At the TPSSh level, Mg4Cd2TeSe5 (P1, no. 1) (-1% uniaxial strain along [001]) shows a calculated direct band gap of 2.572 eV. According to r²SCAN+SOC, TaV3CN (Imm2) has an average DOS within approximately ±0.2 eV of the Fermi level of 0.726 states/eV per atom. According to r²SCAN, Bi2O2Se (I4/mmm, no. 139) has a calculated direct band gap of 1.771 eV. According to PET-MAD-S 1.6 (machine-learned potential), Ba2Zn2SiGa (P-6m2, no. 187) (remark: without LO-TO splitting) has an ω_max(Γ) of 246 cm^-1. According to HSE06, the cesium sodium selenide CsNaSe (P4/nmm, no. 129) (on the lattice of RbNaSe) has a calculated direct band gap of 3.490 eV. According to r²SCAN, the strontium nickel iodide Sr2NiI6 (C2/m, no. 12) has a mh* (harmonic average over directions) of 1.162 m0 and a largest local magnetic moment (spin contribution) of 1.487 Bohr magnetons. According to PBEsol, Hf4GaPC2 (P-6m2, no. 187) has a lowest optical-branch frequency at the BZ center (negative for an imaginary mode) of 69.59 cm^-1. At the TASK level, intermetallic Ta2VMnCo2 (C2/m, no. 12) (remark: doubtful) shows a net spin moment of 0.7 μB per atom. According to r²SCAN+SOC, intermetallic W7Cu (C2/m, no. 12) has an average DOS within approximately ±0.2 eV of the Fermi level of 0.367 states/eV per atom. At the r²SCAN level, the hafnium nitride Hf3N4 (Fd-3m, no. 227) shows a lowest optical-branch frequency at the BZ center (negative for an imaginary mode) of 67.92 cm^-1, an average κL at 300 K of 13.80 W m-1 K-1 and a κl,avg (300 K, no isotope scattering) of 13.87 W m-1 K-1. At the r²SCAN level, PtCdAg2 (P4mm) shows a mean atomic volume of 17 Å^3/atom. At the HSE06+D3(BJ) level, WSe2 (P63mc) shows a calculated direct band gap of 1.986 eV. In the lab, WSe2 (P63/mmc) shows a smallest direct gap of 1.69 eV (0 K, reflectance of the A exciton). At the PBEsol level, the strontium niobium tin oxide Sr3NbSn2O9 (P-3m1, no. 164) (remark: without LO-TO splitting) shows an ω_max(Γ) of 687 cm^-1. At the PBEsol level, the tantalum titanium molybdenum phosphide TaTiMoP3 (R3, no. 146) shows an enthalpy of formation of -1.0 eV per atom. At the r²SCAN level, Zn3PBrI2 (Pm) shows an effective mass of electrons of 0.23 m0. At the rVV10 level, InGaS2Se (Cmc2_1, no. 36) shows a lowest optical-branch frequency at the BZ center (negative for an imaginary mode) of 36.40 cm^-1.